Computed values

AgCuIn4 (I422), uniaxial strain ε = +1% along [001]
functional: r2SCAN meta-GGA
lowest optical phonon at the zone centre (negative if imaginary): 57.92 cm⁻¹

Ga2AlAs2Sb (P3m1)
functional: r2SCAN meta-GGA
lowest optical phonon at the zone centre (negative if imaginary): 50.60 cm⁻¹

Nb (Im-3m), under biaxial strain of +1.5% in the (001) plane, other dimensions fixed
functional: GGA-PBE
density of states within about 0.2 eV of the Fermi level: 1.591 states/eV per atom
mean Fermi velocity: 5.321 10⁵ m/s
energy relative to the unstrained cell: 9.178 meV/atom
mean in-plane stress, positive in tension: 5.216 GPa

SiGe (Pmma), -1% biaxial strain in the (100) plane
functional: GGA-PBEsol
lowest optical phonon at the zone centre (negative if imaginary): 90.12 cm⁻¹

PdAgCu2 (P4/mmm), -0.75% biaxial strain in the (001) plane
functional: GGA-PBEsol
density of states within about 0.2 eV of the Fermi level: 0.296 states/eV per atom
mean Fermi velocity: 8.077 10⁵ m/s
energy relative to the unstrained cell: 0.476 meV/atom
mean in-plane stress, positive in tension: -0.614 GPa

SnSi4C2Ge3 (Cm), under uniaxial strain of +2% in the [001] direction, other dimensions fixed
functional: WC
density of states within about 0.2 eV of the Fermi level: 0.128 states/eV per atom

La3Sc (Imm2), uniaxial strain ε = +2.4% along [010]
functional: r2SCAN meta-GGA
remark: doubtful: the average over energy may be far from the value at the Fermi level itself, and can even change the other way
density of states within about 0.2 eV of the Fermi level: 1.615 states/eV per atom

In2GaAlS6 (P-6m2)
functional: GGA-PBEsol
volume: 20.7 Å³ per atom

Cd2AlIn3O8 (R-3m), +2.4% biaxial strain in the (0001) plane
functional: PET-MAD-S 1.6 (machine-learned potential)
energy relative to the unstrained cell: 12.37 meV/atom
mean in-plane stress, positive in tension: 6.213 GPa

LiGaSn2As4 (I-4), at a pressure of 3 GPa
functional: PBE0@PBE
calculated smallest direct gap: 1.586 eV

SnGeO2 (P4/nmm), +0.75% biaxial strain in the (001) plane
functional: DFT-LDA
energy relative to the unstrained cell: 1.122 meV/atom
mean in-plane stress, positive in tension: 1.566 GPa

CdZnSe2 (P3m1)
functional: GGA-PBEsol
formation energy: -0.59 eV per atom

FeIn2S4 (Fd-3m), nonmagnetic calculation
functional: GGA-PBE
remark: doubtful: it includes the strain energy of another functional's geometry
energy relative to the ferromagnetic start: 1068 meV per Fe atom

TaRuSe4 (P21/c)
functional: MACE-MPA-0 (machine-learned potential)
volume: 19.8 Å³ per atom

δ-MoN (P63mc)
functional: PET-OMat-S (machine-learned potential)
volume: 10.1 Å³ per atom
measured: volume 10.01 Å³/atom (diffraction)

Hf5SiN8 (I-4)
functional: GGA-PBE
hole mass (harmonic mean over directions): 1.250 m_e

rhombohedral BaTiO3, uniaxial strain ε = -1.5% along [0001]
functional: PET-OMat-S (machine-learned potential)
energy relative to the unstrained cell: 1.920 meV/atom
uniaxial stress, positive in tension: -3.070 GPa

SnSiC2 (P-4m2), +1.5% isotropic strain within the (110) plane
functional: MACE-MPA-0 (machine-learned potential)
energy relative to the unstrained cell: 4.395 meV/atom
mean in-plane stress, positive in tension: 3.490 GPa

ZrSiO4 (C2), at a pressure of 4 GPa
functional: GGA-PBEsol
volume: 14.0 Å³ per atom
measured: ZrSiO4 (I41/amd) at ambient pressure: volume 10.94 Å³/atom (diffraction)

BaSrRu2O6 (Imm2)
functional: AM05
remark: doubtful: it includes the strain energy of another functional's geometry
formation energy: -1.95 eV per atom

beta-GaAlO3
functional: GGA-PBEsol
volume: 9.9 Å³ per atom

BaAl2TiO6 (P4/mmm)
functional: MACE-MPA-0 (machine-learned potential)
bulk modulus: 171 GPa

Mg2CdZnO4 (Pm), +2% isotropic strain within the (001) plane
functional: GGA-PBEsol
longest distance from Mg to its first shell of neighbours: 2.028 Å
strain normal to the (001) plane: -2.184 %

KSrCO3F (P-6m2), uniaxial strain ε = -0.75% along [0001]
functional: GGA-PBE
remark: doubtful
hole mass (harmonic mean over directions): 1.926 m_e